1. SnC (P3m1, No. 156), +0.8% isotropic strain within the (0001) plane: DFT-r2SCAN energy relative to the unstrained cell 2.141 meV/atom, mean in-plane stress, positive in tension 2.629 GPa
2. beta-GaS (P63/mmc, No. 194), under +3.6% shear between [1-100] and [0001]: rVV10 energy relative to the unstrained cell 0.920 meV/atom, shear stress 0.352 GPa
3. naquite (FeSi): DFT-HSE06 volume 10.5 Å³/atom
4. SbGa3NAs3 (Pm, No. 6): MACE-MPA-0 (machine-learned potential) (remark: doubtful: it relaxed to a cell whose proportions differ from the given one's by over 8%) formation energy -0.07 eV/atom
5. Zr2SSe2Te (P3m1, No. 156), in the unit cell of Ge2SSe2Te: r2SCAN+rVV10 calculated band gap 0.00 eV
6. Ni5Cr (P4/mmm, No. 123): DFT-PBEsol elastic constant C13 194.1 GPa, elastic constant C33 337.7 GPa, elastic constant C44 154.6 GPa, largest spin moment on one atom 0.626 μB, Poisson's ratio (Hill average) 0.303, longitudinal speed of sound in a polycrystal 6.495 km/s
7. LiCsCl2 (P4/nmm, No. 129): DFT-PBEsol (remark: without LO-TO splitting) highest zone-center phonon frequency 385 cm-1
8. H3SBr (R3m, No. 160), uniaxially strained by -3% along [1-100]: PET-OMat-S+D3(BJ) (machine-learned potential) volume 15.5 Å³/atom
9. Tl2SBr6 (Fm-3m, No. 225): PET-OMAD-S (machine-learned potential) volume 28.2 Å³/atom
10. Au5Cr (Cmmm, No. 65), in the unit cell of WAu5: DFT-r2SCAN (remark: without LO-TO splitting) highest zone-center phonon frequency 188 cm-1
11. AlPO4 (P21, No. 4): DFT-PBEsol volume 15.8 Å³/atom; vs experiment: AlPO4 (P3121): volume = 12.89 Å³/atom (diffraction)
12. ZnAlSiN3 (P21): HSEsol volume 10.2 Å³/atom
13. 312 MAX phase Ti3C2Ge, -1.6% isotropic strain within the (0001) plane: optB88-vdW density of states within about 0.4 eV of the Fermi level 0.331 states/eV per atom
14. InGaS3 (Cmc21, No. 36): MACE-MPA-0+D3(BJ) (machine-learned potential) formation energy -0.74 eV/atom
15. SrLiO2 (P4/mmm), on the lattice of SrAgO2: HSEsol+SOC calculated band gap 0.00 eV
16. ZrNbMo (I4mm): MACE-MPA-0 (machine-learned potential) formation energy -0.04 eV/atom